Computed values

| Compound | Space group | Theory | Calculated minimum direct energy gap [eV] | experiment |
|---|---|---|---|---|
| CuCNS | P6$_3$mc | DFT-r2SCAN | 2.665 | CuCNS (rhombohedral beta-CuCNS, R3m): smallest direct gap 3.84 eV (film, UV-vis absorption) |